| formula | symmetry | case | functional | remark | result | observed |
|---|---|---|---|---|---|---|
| Nb2SSe3 | P-6m2 | - | GFN1-xTB (tight binding) | - | cell volume per atom 17.2 Å³ per atom | - |
| Rh3Si2 | P-3m1, #164 | +2% biaxial strain in the (0001) plane | r²SCAN | - | min. optical phonon freq. at Γ (imag. as negative) 164.4 cm^-1 | - |
| ferroelectric orthorhombic HfO2 | - | - | LDA+U | - | theoretical VBM–CBM gap 4.13 eV | HfO2 (phase not stated): band gap = 5.8 eV (approximate) |
| ordered MnAs0.25P0.75 | P-6m2, #187 | - | GGA-PBE | - | formation energy -0.40 eV per atom | - |
| ordered SnSe0.5Te1.5 | P3m1, #156 | - | rVV10 | - | cell volume per atom 32.3 Å³ per atom | - |
| Ti4Al2CN | P-3m1, #164 | -1.5% biaxial strain in the (0001) plane, other dimensions held | GGA-PBE | - | mean density of states in a window of roughly ±0.2 eV centred on E_F 0.441 states/eV per atom; strain energy 7.102 meV per atom; mean in-plane stress (negative in compression) -5.687 GPa | - |
| Zr3GeO8 | I-42m, #121 | - | HSE06@PBE | - | theoretical VBM–CBM gap 6.10 eV | - |
| LiZnPO4 | Pnma, #62 | - | GGA-PBE | - | conduction-band effective mass 0.45 m₀ | - |
| ordered In0.5Ga0.5P | P3m1, #156 | - | GFN1-xTB (tight binding) | - | min. optical phonon freq. at Γ (imag. as negative) 54.50 cm^-1 | - |
| Ge2SbGaTe5 | P3m1, #156 | +1.2% biaxial strain in the (0001) plane | rev-vdW-DF2 | doubtful | mean density of states in a window of roughly ±0.2 eV centred on E_F 0.267 states/eV per atom | - |
| NiMoAl10 | P312, #149 | - | rSCAN | - | theoretical VBM–CBM gap 0.00 eV | - |
| Mg5ZnO6 | Cmmm, #65 | at 12 GPa | rigid-ion Morse (force field) | - | cell volume per atom 8.9 Å³ per atom | - |
| YbNiSb half-Heusler | - | - | SevenNet-l3i5 (machine-learned potential) | - | cell volume per atom 21.6 Å³ per atom | volume = 20.23 Å³/atom (diffraction) |
| NbCrN | P4/nmm, #129 | -1% biaxial strain in the (001) plane | GGA-PBE | - | mean density of states in a window of roughly ±0.2 eV centred on E_F 0.360 states/eV per atom; strain energy 4.981 meV per atom; mean in-plane stress (negative in compression) -7.346 GPa | - |
| ScGa2Al3N6 | P3m1, #156 | - | PET-OMAD-S (machine-learned potential) | - | K_0 180 GPa | - |
| RuV2WO10 | Pmn21 | +3% biaxial strain in the (001) plane | r²SCAN | doubtful: the average over energy may be far from the value at the Fermi level itself, and can even change the other way | mean density of states in a window of roughly ±0.4 eV centred on E_F 0.235 states/eV per atom | - |